Calculated properties

TiHf2Se3Te3 (space group #156) (+3% strain applied along the [11-20] axis) was studied in rVV10, where its atomic volume equals 28 Å3/atom. Within r²SCAN+rVV10+SOC, Sr4Te3 (space group #166) (+2% strain applied along the [11-20] axis) is found to have an atomic volume of 41 Å3/atom. Within vdW-DF-cx, CuHfP2 (space group P4/nmm) is found to have an atomic volume of 15 Å3/atom. Ga3Sr3Ge2SbO14 (space group #150) was studied in SevenNet-l3i5 (machine-learned potential), where its atomic volume equals 14 Å3/atom. Within PBEsol, TaGe2 (space group P6222) is found to have an atomic volume of 16 Å3/atom. Experimentally, it has a volume of 15.79 Å³/atom (diffraction). CoYSi (space group #129) was studied in PBEsol, where its atomic volume equals 17 Å3/atom. Ac3K2CsTe6 (space group #12) was studied in HSE06, where its atomic volume equals 44 Å3/atom. D019 SnFe3 (space group #194) was studied in AM05, where its atomic volume equals 13 Å3/atom. When it is measured, the volume is 13.98 Å³/atom (diffraction). Within PBEsol, ZnSr3 (space group #123) is found to have an atomic volume of 39 Å3/atom. InPS3Se (space group #1) (-1.5% strain applied along the [001] axis) was studied in N12, where its atomic volume equals 26 Å3/atom. Within vdW-DF3-opt2, ordered MgS0.5Te0.5 (space group #156) (-3% strain applied along the [0001] axis) is found to have an atomic volume of 28 Å3/atom. Within MACE-MPA-0 (machine-learned potential), AuSr2As (space group #166) is found to have an atomic volume of 33 Å3/atom. Within vdW-DF3-opt1, TlRb2NaF6 (space group #148) is found to have an atomic volume of 17 Å3/atom. Ti3S2Se4 (space group #156) ((0001) plane strained biaxially by +0.5%) was studied in rVV10, where its atomic volume equals 22 Å3/atom. HgCaC4N4S4 (space group #82) was studied in r²SCAN+SOC, where its atomic volume equals 20 Å3/atom. Within PBEsol, Mg2RbCsCl6 (space group #225) is found to have an atomic volume of 25 Å3/atom. TiHf2Te6 (space group #164) was studied in BEEF-vdW, where its atomic volume equals 31 Å3/atom. Ag2Mg2Ca (space group #139) ((100) plane strained biaxially by +2%) was studied in N12, where its atomic volume equals 23 Å3/atom. CdLi2I4 (space group #111) ((001) plane strained biaxially by +1.2%) was studied in LDA, where its atomic volume equals 33 Å3/atom. calcium tungstate (space group #88) was studied in PBEsol, where its atomic volume equals 13 Å3/atom. When CaWO4 (I41/a) is measured, the volume is 13.03 Å³/atom (diffraction). Within MACE-MPA-0 (machine-learned potential), SiSn (space group Pmma) (at 4 GPa) is found to have an atomic volume of 26 Å3/atom. RbSiH2 (space group #5) was studied in r2SCAN, where its atomic volume equals 24 Å3/atom. In2Cu2Sr (space group #139) was studied in PET-OMat-S (machine-learned potential), where its atomic volume equals 23 Å3/atom. Within rSCAN, Pd2GaMg (space group #225) is found to have an atomic volume of 15 Å3/atom.